First-principles data

* β-aluminium titanate, +2% uniaxial strain parallel to [001]: rigid-ion Morse (force field) (remark: doubtful: it relaxed to a cell whose proportions differ from the given one's by over 8%) mean atomic volume 10.3 Å^3/atom
* CdPbAs₂ (space group Ama2): PBEsol mean atomic volume 29.6 Å^3/atom
* FePd₆Ni (space group P4/mmm): MACE-MPA-0 (machine-learned potential) mean atomic volume 14.6 Å^3/atom
* Cd4ZnSe5 (space group I-4), -3.6% biaxial strain in the (001) plane: SevenNet-l3i5+D3(BJ) (machine-learned potential) mean atomic volume 26.8 Å^3/atom
* C₁₀H₆S₂ (space group P1̄): r2SCAN+D3(BJ) mean atomic volume 11.1 Å^3/atom [lab value: volume = 11.80 Å³/atom (298 K, diffraction)]
* TiPd₂NiGe₂ (space group P4̄m2): PET-OMat-S (machine-learned potential) mean atomic volume 15.3 Å^3/atom
* Mn4SSe2Te (space group Pmm2), at 2 GPa: PBEsol mean atomic volume 23.3 Å^3/atom
* TiRhAgAl (space group I4̄m2): PET-OMat-S (machine-learned potential) mean atomic volume 15.6 Å^3/atom
* KTiSe₂ (space group C2/c): PET-OMat-S (machine-learned potential) mean atomic volume 32.4 Å^3/atom
* C₂Cl₄N₃P (space group Cmcm): rVV10 mean atomic volume 19.0 Å^3/atom
* monoclinic sodium antimony disulfide (space group C2/c), initial space group P1̄: PBEsol mean atomic volume 22.9 Å^3/atom [lab value: NaSbS2 (P-1): volume = 23.95 Å³/atom (diffraction)]
* AlMo3 (space group Fm-3m): vdW-DF3-opt2 mean atomic volume 15.3 Å^3/atom
* Pd₃ZnO₆ (space group Cmmm): HSE06 mean atomic volume 10.8 Å^3/atom
* cesium fluorosilicate (Cs₂SiF₆) (space group Fm3̄m): PBEsol mean atomic volume 19.1 Å^3/atom [lab value: volume = 19.52 Å³/atom (diffraction)]
* HfZrNi₈As₄ (space group Cmmm), ε_biax = -2% in the (100) plane: MACE-MPA-0 (machine-learned potential) mean atomic volume 13.3 Å^3/atom
* C₈H₆N₂O₂S₄ (space group P1̄), at p = 1.5 GPa: r2SCAN+D3(BJ) mean atomic volume 11.2 Å^3/atom [lab value: C8H6N2O2S4 (P-1) at ambient pressure: volume = 12.81 Å³/atom (298 K, diffraction)]
* Ti₄GeC₂P (space group P6̄m2), -1% uniaxial strain parallel to [112̄0]: PBEsol mean atomic volume 12.6 Å^3/atom
* ZrPdCuIn (space group P4/nmm): r2SCAN mean atomic volume 17.1 Å^3/atom
* Rb₂MgGeS₄ (space group I4̄2m): PBEsol+D3 mean atomic volume 24.4 Å^3/atom
* Ti₂V₄MoWSi₄ (space group Cm): MACE-MPA-0 (machine-learned potential) mean atomic volume 13.8 Å^3/atom
* C₆H₃F₃ (space group C2/c), at p = 1 GPa: HSE06+D3 mean atomic volume 10.2 Å^3/atom [lab value: C6H3F3 (C2/c) at ambient pressure: volume = 11.65 Å³/atom (233 K, diffraction)]
* ordered Mg₀.₈Zn₀.₂Te (space group R3̄m): WC mean atomic volume 25.4 Å^3/atom
* In₅AlP₂As₄ (space group P4mm), +1% uniaxial strain parallel to [110]: PET-OMat-S (machine-learned potential) mean atomic volume 22.8 Å^3/atom
* TiV₂C₂ (space group Immm): PBEsol mean atomic volume 10.8 Å^3/atom